Compound	Space group	Case	lab value	Theory	Calculated min. direct gap [eV]
Al₂LaO₆Y	I4̄2m, No. 121	+1.6% uniaxial strain along [100]	-	DFT-PBE	3.736
InAlSb2	P-4m2	-	-	DFT (LDA)	0.558
ordered Hf₀.₂₅Zr₀.₇₅O₂	Amm2, No. 38	+1.5% biaxial strain in the (010) plane	-	DFT-PBEsol	4.138
zinc-blende GaAs	F-43m	+1% biaxial strain in the (110) plane	unstrained GaAs (F-43m): band gap = 1.43 eV (bulk)	GLLB-SC	0.764
zincblende CdSe	F4̄3m, No. 216	-	band gap = 1.7 eV (zincblende, 300 K)	HSE06@PBE	1.380
AgHF2	R-3m	-	-	r2SCANh	2.922
GaHSnSr	P3m1, No. 156	on the lattice of SrGaGeH	-	HSE06@PBE	1.848
GaN₄Sc₂Y	C2/m, No. 12	on the lattice of YSc2InN4	-	DFT-PBEsol	1.064
wurtzite GaN	P63mc	at 9 GPa	GaN (P63mc) at ambient pressure: band gap = 3.34 eV	GW (G0W0 from PBE)	3.234
ordered Sn₀.₁Si₀.₄Ge₀.₅	I4̄, No. 82	-0.5% uniaxial strain along [001]	-	DFT-PBEsol	1.105
CaCs₂O₁₂V₄	P4/mmm, No. 123	-	-	PBE0	4.732
Y3Sc2In3N8	Pm	-	-	HSEsol	2.308
Al₃PSb₂	I4̄m2, No. 119	-	-	WC	0.806
HfO₄Si	F222, No. 22	-	-	DFT-PBEsol	5.305
GaP	R3̄m, No. 166	-2.4% biaxial strain in the (10-10) plane	unstrained GaP (F-43m): smallest direct gap = 2.78 eV (298 K, at zone centre)	GW (G0W0 from PBEsol)	1.552
ordered Cd₀.₅Zn₀.₅Te	P4̄m2, No. 115	-	-	DFT-HSE06	1.550
tetragonal BaO₃Ti	-	+1.6% uniaxial strain along [001], other dimensions held	unstrained BaO3Ti (P4mm): smallest direct gap = 3.05 eV (298 K, optical absorption)	DFT-r2SCAN	2.910
HgTe₆Zn₅	Cm, No. 8	-	-	HSE06@PBE	1.644
GeSiO4	Cmmm	+2% uniaxial strain along [010]	-	DFT-PBEsol	2.860
AlBP₂	P3m1, No. 156	-	-	r2SCAN+D3(BJ)	1.556
spinel CdSe₄Y₂	-	-	-	DFT-HSE06	1.523
S₂W	P6₃/mmc, No. 194	+4.5% biaxial strain in the (0001) plane, other dimensions held	unstrained S2W (P63/mmc): smallest direct gap = 1.97 eV (spectroscopic ellipsometry)	DFT-PBE	1.335
AuITe	P2₁/c, No. 14	+3% biaxial strain in the (010) plane, other dimensions held	unstrained AuITe (P21/c): optical gap = 0.9 eV (approximate value, spectral reflectance)	revPBE+D3(BJ)	0.995
Ca₂F₆KRb	Fm3̄m, No. 225	+3% uniaxial strain along [001], other dimensions held	-	HSE06@PBE	8.405
vacancy-ordered double perovskite Cl₆Cs₂Te	-	-	-	GW (G0W0 from PBE)	4.457
AgNaS	Pnma, No. 62	at 8 GPa	-	HSE06+D3(BJ)	1.292
ordered W₀.₅Mo₀.₅Se₂	-	isolated sheet, +1.5% uniaxial strain along a shortest lattice vector	-	DFT-HSE06	2.064
Al₂GaN₄Sc	P4mm, No. 99	-	-	DFT-HSE06	1.928
Ca2ZnN2	I4/mmm	-1.2% uniaxial strain along [110]	unstrained Ca2ZnN2 (crystalline Ca2ZnN2, I4/mmm): smallest direct gap = 1.9 eV (powder)	HSE06@PBE	1.937
ordered Sc₀.₅Ga₀.₅N	P3m1, No. 156	+4.5% biaxial strain in the (11-20) plane	-	HSEsol	2.862
Ga5Al3Te8	P3m1	-	-	HSE06@PBE	1.509
Sn3N4	P31c	-	Sn3N4 (γ, spinel, Fd-3m): band gap = 1.6 eV (direct, approximate)	HSE06@PBE	1.182